Simulation summary

AlIn5N6 (P31m, #157)
functional: GFN1-xTB (tight binding)
volume per atom: 16.5 Å3/atom

Zn2Ni4K2O7 (P4_2/mnm, #136)
functional: PBE+U
lattice parameter along the a axis: 9.463 Å
c lattice constant: 4.175 Å

HgCd2STe2 (P3m1, #156)
functional: PET-MAD-S 1.6 (machine-learned potential)
elastic modulus C44: 11.72 GPa
Hill-averaged Poisson ratio: 0.357
polycrystalline longitudinal sound velocity: 3.136 km s⁻¹
transverse wave speed c_T in a polycrystalline solid: 1.480 km s⁻¹
θ_D from the mean sound velocity: 156.4 K

PbLi3 (Fm-3m, #225)
functional: PBE
volume per atom: 18.8 Å3/atom
experimental value: volume 18.69 Å³/atom (diffraction)